First-principles data

defect chalcopyrite mercury thiogallate | PET-OMAD-S (machine-learned potential) | elastic stiffness coefficient c44 31.43 GPa | ν (Hill average) 0.260 | longitudinal wave velocity of the polycrystalline aggregate 3.697 km/s | polycrystalline transverse sound velocity 2.107 km/s | θ_D from the mean sound velocity 247.9 K
Rb2NaRhF6 [Fm-3m] | r2SCAN meta-GGA (remark: doubtful) | orientationally averaged effective hole mass (harmonic average) 7.161 m0
Mg3CdTe4 [Cm] | HSE06@PBE | calculated bandgap energy 2.61 eV; vs experiment: Mg3CdTe4 (alloy, F-43m): band gap 2.8 eV (film)
Zr2CN [P-3m1, #164] | DFT (PBEsol) | E_form -1.30 eV atom⁻¹
ruthenium ditelluride (RuTe2) [Pa-3, #205] | PET-OMAD-S (machine-learned potential) | longitudinal wave velocity of the polycrystalline aggregate 4.754 km/s | polycrystalline transverse sound velocity 2.780 km/s | θ_D from the mean sound velocity 328.5 K
YGaN2 [P3m1, #156] | DFT (PBEsol) | calculated smallest valence-to-conduction band gap at the same k-point 1.127 eV
LiScS2 [R-3m], +2.25% uniaxial strain along [1-100], other dimensions held | PBE0 | calculated bandgap energy 3.19 eV
stishovite (silicon dioxide), +2% strain along [100], no Poisson relaxation | B3LYP | calculated smallest valence-to-conduction band gap at the same k-point 7.676 eV; vs experiment: unstrained SiO2 (P42/mnm): optical gap 8.75 eV (single crystal, 290 K, optical absorption threshold)